Simulation summary

## MoCo$_2$Al (No. 225)
r2SCAN results
calculated energy band gap: 0.00 eV

## TiO2 (P42/mnm), on the lattice of SnO2
HSE03 results
calculated energy band gap: 2.60 eV
measured: unstrained TiO2 (rutile, P42/mnm): band gap 3.1 eV (bulk)

## ordered Mg$_{0.25}$Zn$_{0.75}$O (No. 156)
HSE06@PBE results
calculated energy band gap: 2.82 eV
measured: Mg0.25Zn0.75O (alloy, wurtzite, P63mc): band gap 3.8 eV (film, 300 K, optical absorption)

## Zn$_2$InGaO$_5$ (No. 194)
HSE06@PBE results
remark: doubtful: the step to a band edge, which was taken from another method's bands, may not hold here
calculated energy band gap: 2.85 eV
measured: band gap 3.16 eV (powder, diffuse reflectance)

## ordered W$_{0.5}$Mo$_{0.5}$S$_2$, free-standing 2D crystal, in-plane strain: -1.5%, biaxial
HSEsol results
calculated energy band gap: 2.44 eV

## HfSnCl8 (P2)
PBE+D3(BJ) results
calculated energy band gap: 2.42 eV

## KO (No. 189)
HSE06@PBE results
calculated energy band gap: 4.22 eV

## FePtNi6 (Cmcm)
WC results
calculated energy band gap: 0.00 eV

## Ga$_2$Al$_2$SbAs$_3$ (No. 42), at 2 GPa
PBEsol results
calculated energy band gap: 0.63 eV

## In$_4$P$_2$AsSb (No. 160)
r²SCAN0 results
calculated energy band gap: 0.45 eV

## EuSrAsI (No. 160), +4.5% shear, axes [1-100] and [0001]
HSEsol results
calculated energy band gap: 0.96 eV

## zincblende ZnSe
GW (G₀W₀@PBE) results
calculated energy band gap: 2.11 eV
measured: band gap 2.7 eV (zincblende, 298 K)

## Mg$_2$Zn$_2$STe$_3$ (No. 6), (001) plane strained biaxially by +1.6%, remaining dimensions unchanged
HSE06@PBE results
calculated energy band gap: 1.35 eV

## CaFCl (No. 216)
PBEsol results
calculated energy band gap: 6.18 eV

## TiSnSe$_4$ (No. 10), (100) plane strained biaxially by -3%, remaining dimensions unchanged
LDA results
calculated energy band gap: 0.00 eV

## RuAs (No. 62), -3% uniaxial strain parallel to [001]
SCAN results
calculated energy band gap: 0.00 eV

## BaSrTi2O6 (Amm2), +1.2% biaxial strain in the (001) plane
PBEsol results
calculated energy band gap: 2.03 eV
measured: BaSrTi2O6 (alloy, Pm-3m): band gap 3.46 eV (film, optical absorption edge)

## Sn$_4$ZnS$_5$ (No. 139), constrained to the Sn$_4$ZnSe$_5$ lattice
HSE06 results
calculated energy band gap: 1.24 eV

## tungsten rhenium selenide (W3ReSe8) (No. 187), external pressure of 1.5 GPa
LDA results
calculated energy band gap: 0.00 eV

## InAlPSb (No. 160), (0001) biaxial strain, ε = +1.5%
LDA results
calculated energy band gap: 0.00 eV

## GdYN$_2$ (No. 187)
revPBE results
calculated energy band gap: 0.18 eV

## zincblende ZnS, (111) plane strained biaxially by +2%, remaining dimensions unchanged
PBE results
calculated energy band gap: 1.78 eV
measured: unstrained ZnS (sphalerite, F-43m): band gap 3.6 eV

## ordered In$_{0.75}$Ga$_{0.25}$Te (No. 65)
PBEsol results
calculated energy band gap: 0.00 eV

## CuAlSSe (No. 25)
WC results
calculated energy band gap: 0.97 eV

## GeSc2Se2Te2 (I-4m2)
PBEsol results
calculated energy band gap: 0.36 eV

## BiAs$_3$SeTe$_5$ (No. 8)
HSE06+D3(BJ)-ATM results
remark: doubtful: the step to a band edge, which was taken from another method's bands, may not hold here
calculated energy band gap: 0.43 eV

## YSc$_4$In$_3$N$_8$ (No. 6), (001) biaxial strain, ε = -1%
HSE06 results
calculated energy band gap: 2.25 eV

## SnZnSeTe (R3m)
HSE06@PBE results
calculated energy band gap: 0.69 eV

## NbP (I41md)
optB86b-vdW results
calculated energy band gap: 0.00 eV
measured: band gap 0 eV (non-centrosymmetric tetragonal, metallic, no gap)

## Sn2GeSi3N8 (Pm), +2.25% biaxial strain in the (001) plane
PW91 results
calculated energy band gap: 1.90 eV

## SrTiO3 (P4mm)
GW (G₀W₀@PBE) results
calculated energy band gap: 3.40 eV
measured: SrTiO3 (Pm-3m): band gap 3.2 eV (powder, photoelectrochemical photocurrent spectrum)

## ordered SnSe$_{1.5}$Te$_{0.5}$ (No. 156)
rSCAN results
calculated energy band gap: 0.00 eV